Compound & Space group & Case & Theory & Remark & Result & measured \\
\hline
TiB & Pnma & (001) surface, 9.1 Å film & PBEsol & - & specific surface energy 3.40 J/m² & - \\
tetragonal SnO & - & sheet, N = 3 layers & PBE+D3 & - & ionisation energy 4.27 eV & SnO (P4/nmm): ionisation energy = 4.65 eV (film, p-type, measured in air, photoelectron spectroscopy in air) \\
zinc-blende AlAs & F$\bar{4}$3m, cubic & (1 1 0)-oriented surface, d$_{slab}$ = 16.2 Å & PBE+D3(BJ) & - & electron affinity (EA) 4.34 eV & AlAs (F-43m): electron affinity = 3.5 eV (approximate value) \\
Y2BiO2 & I4/mmm & neutral Y vacancy, 25-atom cell & PBE & - & average DOS within approximately ±0.4 eV of the Fermi level 0.257 states/eV per atom & - \\
trigonal Ag2 Ba1 S2 & P$\bar{3}$m1, trigonal & (11$\bar{2}$0)-oriented surface, d$_{slab}$ = 4.4 Å & HSE06@PBE & - & calculated bandgap 2.27 eV & - \\
Ga2AlAs2Sb & Cm & neutral Ga interstitial, 36-atom cell, from the pure elements & PBEsol+D3(BJ) & doubtful: it includes the strain energy of another functional's geometry & energy of formation 0.88 eV & - \\
rhombohedral Cd1 S1 Se1 Zn1 & R3m, rhombohedral & (11$\bar{2}$0)-oriented surface, d$_{slab}$ = 12.0 Å & HSE06@PBE & - & calculated min. direct gap 2.351 eV & Cd0.5Zn0.5S0.5Se0.5 (wurtzite, P63mc): band gap = 2.45 eV (film, 300 K, optical transmission) \\
tetragonal As1 In2 P1 & P$\bar{4}$m2, tetragonal & neutral V$_{\mathrm{P}}$ defect, 32-atom supercell, referenced to the pure elements & PET-MAD-S 1.6 (machine-learned potential) & - & energy of formation 2.62 eV & - \\
Sr3HfTi2O9 & P-3m1 & Bi substituting for Ti, 1 in 4 & LDA & doubtful & cell spin magnetic moment 0.441 μ_B; largest atomic spin magnetic moment 0.090 μ_B & - \\
Ag2MgGeS4 & Ama2 & - & PET-MAD-S 1.6+D3(BJ) (machine-learned potential) & - & heat of formation -0.69 eV atom⁻¹ & - \\
Si-I & - & (1 1 1)-oriented surface, hydrogen-terminated film, 12.5 Å thick & rSCAN & - & calculated bandgap 1.19 eV & bulk Si (Fd-3m): band gap = 1.1 eV (bulk) \\
ZnSiN2 & R3m & - & PBE & without LO-TO splitting & highest optical phonon frequency at Γ 985 cm^-1 & - \\
triclinic As3 O14 P1 Si2 & P1, triclinic & - & PBE & doubtful: it includes the strain energy of another functional's geometry & alloy formation enthalpy from the P21/c parent compounds SiP$_2$O$_7$ and SiAs$_2$O$_7$ 6.892 meV/atom & - \\
orthorhombic Cu1 Sn4 & Ccce, orthorhombic & - & PBE+D3(BJ) & without LO-TO splitting & highest optical phonon frequency at Γ 153 cm^-1 & - \\
NaI & - & (110) film, about 11 Å thick, with Ag for the outermost Na & HSE06@PBE & - & electron affinity (EA) 4.10 eV & - \\
L12 LaTl$_3$ & Pm$\bar{3}$m, cubic & (1 1 1)-oriented surface, d$_{slab}$ = 8.3 Å & PBEsol & - & avg. NN distance r$_{NN}$ 3.293 Å; vertical distance between the film's topmost and bottommost nuclei 5.649 Å; smallest interatomic separation 3.248 Å & - \\